DFT results

Fe2Co3Ni3 (space group P-4m2), (001) biaxial strain, ε = -0.5% by PET-OMat-S (machine-learned potential) -> volume 11 Å³ per atom
NbRh (space group P4/mmm) by rSCAN -> volume 16 Å³ per atom [experiment: volume = 15.38 Å³/atom (diffraction)]